Calculated properties

According to rev-vdW-DF2, an ultrathin sheet of orthorhombic Cr₂SbBr₂I [Pmm2] (2 layers thick) (remark: doubtful) has a work function φ of 5.40 eV.
At the DFT-PBE level, a neutral Al-on-In antisite (AlIn) in monoclinic InAlO₃ [C2/m] (supercell size: 30 atoms) shows a mean radial displacement of the defect's first coordination shell (positive outward) of -0.181 angstrom and a largest displacement of a host atom of 0.246 angstrom.
According to DFT-PBE, a neutral Si vacancy defect (VSi) (next to 3 Ge, 3 Mo, 2 Si and 2 W) in orthorhombic WMoGe₂Si₂ [Amm2] (supercell size: 36 atoms) has a near-Fermi-level density of states (DOS, window half-width ≈ 0.4 eV) of 0.331 states/eV per atom.
At the PBE+D3(BJ) level, an ultrathin sheet of rhombohedral SbI₃ [R3̄] (1 monolayer) shows a hole effective mass (harmonic mean over directions) of 1.263 m_0.
According to DFT-PBEsol, the (111) surface of CeAl3 [Pm-3m] (9.9 Å film) has a surface energy γ of 1.31 J/m^2.
According to PET-OMat-S (machine-learned potential), a neutral P vacancy defect (VP) in B3 AlP (supercell size: 32 atoms, chemical potential limit: P-rich) has a formation energy of 3.86 eV.
According to DFT-PBEsol, the Cu2Sb-type MnAlGe (1 0 0) surface [P4/nmm] (slab thickness = 7.7 Å) has a near-Fermi-level density of states (DOS, window half-width ≈ 0.2 eV) of 0.661 states/eV per atom, a spin polarization P close to the Fermi level of -13.40 % and a maximum spin magnetic moment on a single atom of 2.546 Bohr magnetons.
At the rVV10 level, Cl substituting for S (ClS) (site 3 of 3) in monoclinic ordered MoS₀.₇₅Te₁.₂₅ [Cm] (1-in-6 replacement) (remark: doubtful) shows a total spin magnetic moment of the cell of 0.244 Bohr magnetons and a maximum spin magnetic moment on a single atom of 0.057 Bohr magnetons.
At the DFT-PBEsol level, monoclinic Mg₂GeO₂Se₂ [Cm] shows a calculated VBM–CBM gap of 0.63 eV.
At the PBE+D3(BJ) level, an ultrathin sheet of rhombohedral MoSTe [R3m] (5 layers thick) (remark: doubtful) shows a work function φ of 3.34 eV.
According to DFT-r2SCAN, orthorhombic Al₄HfTiO₁₀ [Amm2] has a cell parameter a of 9.919 angstrom, a b of 3.611 angstrom and a unit cell dimension c of 9.432 angstrom.
According to DFT-PBE, the orthorhombic TiNbO₄ (1 0 0) surface [Cmmm] (slab thickness = 9.9 Å) has a surface energy γ of 0.83 J/m^2.
At the DFT-r2SCAN level, orthorhombic NbW [Cmmm] shows a near-Fermi-level density of states (DOS, window half-width ≈ 0.4 eV) of 0.667 states/eV per atom.
According to DFT (LDA), a sheet of graphite (C) [P63/mmc] (3 layers) (remark: doubtful) has a work function φ of 4.58 eV. In the lab, C (graphene monolayer, P63/mmc) shows a work function of 4.63 eV (monolayer, ultraviolet photoelectron spectroscopy).
At the DFT-PBEsol level, the tetragonal BaAg₂As₂ (1 0 0) surface [I4/mmm] (slab thickness = 4.5 Å) (remark: doubtful) shows a work function φ of 2.99 eV.
At the revPBE level, zinc-blende CdTe [F-43m] shows a calculated VBM–CBM gap of 0.68 eV. As measured, CdTe (F-43m) has a band gap of 1.5 eV (zinc blende).